Within DFT (PBEsol), La<sub>2</sub>TiNbGe<sub>2</sub> (lanthanum titanium niobium germanide) [#115] (-1% equibiaxial strain in (001)) is found to have a calculated E<sub>gap</sub> of 0.0 eV.

BeAg2GeO4 [I-4] was studied in HSE06 hybrid DFT, where its calculated E<sub>gap</sub> equals 2.2 eV.

Within HSE06 hybrid DFT, YRh<sub>2</sub>Ga<sub>2</sub>C (yttrium rhodium gallium carbide) [#69] is found to have a calculated E<sub>gap</sub> of 0.0 eV.

Within HSE06 hybrid DFT, Nb<sub>2</sub>Si (niobium silicide) [#189] is found to have a calculated E<sub>gap</sub> of 0.0 eV.

Within HSE06 hybrid DFT, rocksalt TaC [#225] (+3% axial strain along [111] at fixed cross-section) is found to have a calculated E<sub>gap</sub> of 0.0 eV.

WCl<sub>3</sub> (tungsten chloride) [#167] was studied in mTASK (remark: doubtful: a missing or small moment may come from starting with too little spin, or none), where its calculated E<sub>gap</sub> equals 0.0 eV.

Mg<sub>3</sub>BeTe<sub>2</sub>S<sub>2</sub> [#8] was studied in HSE06 hybrid DFT, where its calculated E<sub>gap</sub> equals 2.5 eV.

Within DD-RSH-CAM, YHfNbO<sub>6</sub> (yttrium hafnium niobium oxide) [#163] (fixed LaHfNbO<sub>6</sub> cell) is found to have a calculated E<sub>gap</sub> of 6.4 eV.

Pb<sub>3</sub>CaTe<sub>2</sub>Br<sub>4</sub> [#6] was studied in DFT-LDA, where its calculated E<sub>gap</sub> equals 2.0 eV.

Lu3Cu2AgO6 [C2/m] was studied in HSE06 hybrid DFT, where its calculated E<sub>gap</sub> equals 3.6 eV.

Within mBJ, AlB<sub>2</sub>PAs<sub>2</sub> [#44] (ε_[010] = +3.6%, uniaxial) is found to have a calculated E<sub>gap</sub> of 1.3 eV.

ZnSnP2 [P-4m2] (+1.6% biaxial strain in the (001) plane) was studied in CAM-B3LYP, where its calculated E<sub>gap</sub> equals 3.6 eV. In the lab, unstrained ZnSnP2 (chalcopyrite, I-42d) shows a band gap of 1.6 eV.

low-pressure Mg<sub>3</sub>BN<sub>3</sub> was studied in HSEsol, where its calculated E<sub>gap</sub> equals 2.5 eV.

MnCo [Pmma] (at 8 GPa) was studied in HSE12, where its calculated E<sub>gap</sub> equals 0.0 eV.

Within rMS-RPBEl, MgAg2GeO4 [I-4] is found to have a calculated E<sub>gap</sub> of 0.5 eV.

Within r2SCAN meta-GGA, Sc<sub>2</sub>InAl<sub>2</sub>N<sub>5</sub> (scandium indium aluminum nitride) [#166] (-3.6% equibiaxial strain in (0001)) is found to have a calculated E<sub>gap</sub> of 0.9 eV.